First-principles data

Formula; Space group; System; lab value; Method; Remark; Result
Ga3AlP2As2; No. 8; uniaxial [001] strain of +1.5%; -; r²SCAN+D4; -; "minimum optical phonon frequency ω_min at the Γ point (imaginary modes negative) 69.63 cm-1; orientationally averaged electronic relative permittivity εr,∞ 9.649; polarization-averaged long-wavelength refractive index 3.106"
PbSn; No. 119; -; -; PBE; -; "average DOS within approximately ±0.2 eV of the Fermi level 0.584 states/eV per atom; mean Fermi speed 11.53 10⁵ m/s"
Al2SeS; P-6m2; +0.75% biaxial strain in the (0001) plane; -; PBE+D3(BJ); without LO-TO splitting; highest Γ-point phonon frequency 479 cm-1
GeTaVS6; -; sheet, uniaxially strained in-plane by +3%, normal to a shortest lattice vector; -; PBEsol; doubtful: the gap is so narrow that the bands may be crossed or inverted; calculated band gap 0.14 eV
SnWSe4; No. 10; under 4 GPa; -; PBE; -; average DOS within approximately ±0.2 eV of the Fermi level 0.402 states/eV per atom
cubic perovskite BaMoO3; No. 221; under 6 GPa; -; PBE; -; average DOS within approximately ±0.2 eV of the Fermi level 0.383 states/eV per atom
rock-salt zirconium nitride; -; -2.4% [110] uniaxial strain, lateral dimensions fixed; -; PBEsol; -; "⟨dNN⟩ 2.249 angstrom; shortest N–X distance (X in the first shell) 2.249 angstrom; maximum distance from N to its first-shell neighbors 2.276 angstrom"
lithium peroxide; No. 131; -; LiO (P63/mmc): volume 8.37 Å³/atom (diffraction); PBE; -; volume per atom 11.1 Å³ per atom
In2GaAlP4; P-4m2; -1% biaxial strain in the (001) plane; -; PBEsol; -; "hole eff. mass (directional harmonic avg.) 0.209 m0; energy relative to the unstrained structure 1.596 meV/atom; mean biaxial stress (tension positive) -1.111 GPa"
ScCu2PS2; I4/mmm; -3% uniaxial strain along [100]; -; PBEsol; -; "average DOS within approximately ±0.2 eV of the Fermi level 0.704 states/eV per atom; energy relative to the unstrained structure 5.442 meV/atom"
rubidium hexafluoroarsenate; No. 148; -; -; PBE; -; volume per atom 18.0 Å³ per atom
B6N5P; R3; -1.2% biaxial strain in the (0001) plane; -; GW (G₀W₀@PBEsol); -; calculated band gap 4.71 eV